DFT results

BaHg4Sr2 (Immm), ε_biax = -4.5% in the (001) plane by HSE06 hybrid DFT -> D(E) averaged from about 0.2 eV below to about 0.2 eV above EF 0.588 states/eV per atom, E_strain 14.71 meV atom⁻¹, mean biaxial stress (tension positive) -1.723 GPa
D019 Ir3W (P63/mmc) by r2SCAN meta-GGA (remark: doubtful) -> D(E) averaged from about 0.2 eV below to about 0.2 eV above EF 0.596 states/eV per atom
Al2AsP (R-3m) by optB88-vdW -> hole effective mass (harmonic mean over directions) 0.197 m0
Cu5MgS5Se (P3m1), ε_biax = -0.75% in the (0001) plane by r2SCAN meta-GGA -> ε⊥ (normal to the (0001) plane) 0.797 %
OZr2 (P-3m1) by vdW-DF-cx -> bulk modulus 173 GPa
Ge3O8Pb (C2/m), uniaxial strain ε = +0.8% along [010] by DFT (PBEsol) -> volume 10 Å3/atom
BSnZr2 (R-3m) by r2SCAN meta-GGA -> mass density 6.663 g/cm³, mean distance to the closest neighbouring atom 2.576 Å, cell parameter a 3.479 Å, c-axis length 22.26 Å, mean bond length between the Sn site and its 6 nearest neighbours 3.144 Å
MoNb2S6Se2W (P1), ε_biax = -1% in the (001) plane by rev-vdW-DF2 -> D(E) averaged from about 0.4 eV below to about 0.4 eV above EF 0.512 states/eV per atom, E_strain 1.850 meV atom⁻¹, mean biaxial stress (tension positive) -1.365 GPa
MnNbO6Sr2 (Fm-3m), starting from the Fm-3m structure by SOGGA (remark: doubtful) -> formation energy -2.7 eV/atom
TiW (Cmmm) by EAM (force field) -> volume 17 Å3/atom
PdS2O5 (C2/c), +2.4% biaxial strain in the (010) plane, other dimensions held by PBEsol+DMFT -> highest long-lived on-site d-electron moment in the paramagnetic (PM) phase 0.000 Bohr magnetons, largest instantaneous d-electron local moment 0.793 Bohr magnetons
As4BeHgSi2 (I-4) by MACE-MPA-0 (machine-learned potential) -> elastic stiffness c44 38.25 GPa, Hill-averaged Poisson ratio 0.316, longitudinal sound speed in the polycrystalline material 4.572 km s⁻¹, polycrystalline shear wave velocity 2.372 km s⁻¹, Debye temperature from elastic constants 281.5 K
Al6Ni3PtRu2 (P4/mmm) by PET-OMat-S (machine-learned potential) (remark: without LO-TO splitting) -> maximum zone-center phonon frequency (no LO-TO splitting) 397 cm^-1
Bi2FeNb6 (P-62m) by DFT-LDA -> D(E) averaged from about 0.2 eV below to about 0.2 eV above EF 0.814 states/eV per atom
Cu2ZnSnS4 (I-4) by r2SCANh -> theoretical direct gap Eg,dir 1.253 eV
zinc-blende CoN by r2SCAN meta-GGA -> cell parameter a 4.220 Å, mass density 6.448 g/cm³, mean distance to the closest neighbouring atom 1.827 Å, min. N–1NN distance 1.827 Å, first-shell N bond distance (max.) 1.827 Å; vs lab value: a = 4.297 Å (zincblende)
Bi2CoLa4 (P21/m) by SevenNet-l3i5 (machine-learned potential) (remark: doubtful: it relaxed to a cell whose proportions differ from the given one's by over 8%) -> Debye temperature from elastic constants 144.5 K
In3Lu (Pm-3m) by SevenNet-l3i5 (machine-learned potential) -> volume 24 Å3/atom; vs lab value: volume = 23.59 Å³/atom (diffraction)
CaCd2AsSb (P3m1) by DFT (PBEsol) -> bulk modulus 49 GPa
C2SiSnTi4 (P-6m2), uniaxial strain ε = -1% along [11-20] by DFT (PBEsol) -> volume 13 Å3/atom
Al4CoRu3 (I4/mmm), ε_biax = +0.5% in the (110) plane by DFT (PBEsol) -> volume 13 Å3/atom
MgS2V (C2/m) by r2SCAN meta-GGA -> formation energy -1.4 eV/atom
AsF6LiRb2 (Fm-3m) by HSE06 hybrid DFT (remark: doubtful) -> hole effective mass (harmonic mean over directions) 2.566 m0
Mo2PtSe4Te2 (P3m1) by r2SCAN+rVV10 -> D(E) averaged from about 0.2 eV below to about 0.2 eV above EF 0.323 states/eV per atom
CF2Sc2 (R-3m), sheared by +1.5% between the [11-20] and [0001] axes by r2SCAN+D3(BJ) (remark: doubtful) -> hole effective mass (harmonic mean over directions) 1.071 m0
Au2Cr (I4/mmm) by DFT-LDA -> formation energy 0.2 eV/atom
HfMo4O16Zr (C2), ε_biax = +1% in the (001) plane by r2SCAN meta-GGA -> E_onset (α = 10 μm⁻¹) 3.691 eV, refractive index at a wavelength of 589 nm 2.411, imaginary part of the refractive index at 589 nm 0.000, refractive index at a wavelength of 193 nm 2.071
AlAs2In (P3m1) by r2SCAN meta-GGA -> volume 26 Å3/atom
TiIr (P4/mmm), -1.6% uniaxial strain along [110] by HSE06 hybrid DFT -> D(E) averaged from about 0.2 eV below to about 0.2 eV above EF 0.572 states/eV per atom, avg. Fermi velocity vF 5.896 10⁵ m/s, E_strain 2.305 meV atom⁻¹, uniaxial stress (tension positive) -2.925 GPa
gamma-InSe (R3m), ε_biax = -2.4% in the (10-10) plane by r2SCAN+D3(BJ) -> volume 29 Å3/atom
Ba3Sr3Zn2CdIn3 (Imm2) by AM05 -> D(E) averaged from about 0.4 eV below to about 0.4 eV above EF 0.711 states/eV per atom
Ga3Sb2 (R-3m) by DFT (PBEsol) -> mass density 6.722 g/cm³, mean distance to the closest neighbouring atom 2.757 Å, cell parameter a 4.084 Å, c-axis length 23.23 Å, mean bond length between the Sb site and its 6 nearest neighbours 2.957 Å